Simulation summary

Calculations on Pt2Cu3 [R-3m] with PET-OMat-S (machine-learned potential) (remark: without LO-TO splitting) yield a top optical phonon of 247 cm-1.
Calculations on TiNbRu2 [Fm-3m] (at 10 GPa) with DFT (PBE) (remark: without LO-TO splitting) yield a top optical phonon of 237 cm-1.
Calculations on zinc-blende CdTe [F-43m] (-3% biaxial strain in the (001) plane, other dimensions held) with SevenNet-0 (machine-learned potential) (remark: without LO-TO splitting) yield a top optical phonon of 146 cm-1. As measured, unstrained CdTe (F-43m) has a highest zone-centre phonon of 141 cm⁻¹ (Raman scattering).
Calculations on NaCl-type indium arsenide (-0.8% biaxial strain in the (111) plane) with GFN1-xTB (tight binding) (remark: without LO-TO splitting) yield a top optical phonon of 210 cm-1. Experimentally, unstrained InAs (F-43m) has a highest zone-centre phonon of 215 cm⁻¹ (polycrystal, far-infrared reflectivity).
With PET-OMAD-S (machine-learned potential), we obtain for ordered Sn0.25Ge0.75 [P-3m1] (+4.5% biaxial strain in the (0001) plane) (remark: without LO-TO splitting) a top optical phonon of 251 cm-1.
Calculations on PdTe2 [P-3m1] with PBE+D3(BJ) (remark: without LO-TO splitting) yield a top optical phonon of 183 cm-1.
Calculations on ordered AlSb0.75As0.25 [Amm2] (+0.8% biaxial strain in the (001) plane) with PET-OMAD-S (machine-learned potential) (remark: without LO-TO splitting) yield a top optical phonon of 345 cm-1.
With PET-OMat-S (machine-learned potential), we obtain for AlB2-type zirconium diboride (+2.4% uniaxial strain along [11-20]) (remark: without LO-TO splitting) a top optical phonon of 734 cm-1.
With DFT (PBEsol), we obtain for hcp indium (remark: without LO-TO splitting) a top optical phonon of 122 cm-1.
Calculations on Ga2AlBSb4 [Cm] with MACE-MPA-0 (machine-learned potential) (remark: without LO-TO splitting) yield a top optical phonon of 421 cm-1.
With DFT (PBE), we obtain for K3NaCr2O8 [P-3m1] (-3% uniaxial strain along [0001], other dimensions held) (remark: without LO-TO splitting) a top optical phonon of 972 cm-1. When unstrained K3NaCr2O8 (P-3m1) is measured, the highest zone-centre phonon is 943.5 cm⁻¹ (powder, 297 K, infrared absorption).
Calculations on SnGeS2 [P4/mmm] with PET-MAD-S 1.6 (machine-learned potential) (remark: without LO-TO splitting) yield a top optical phonon of 118 cm-1.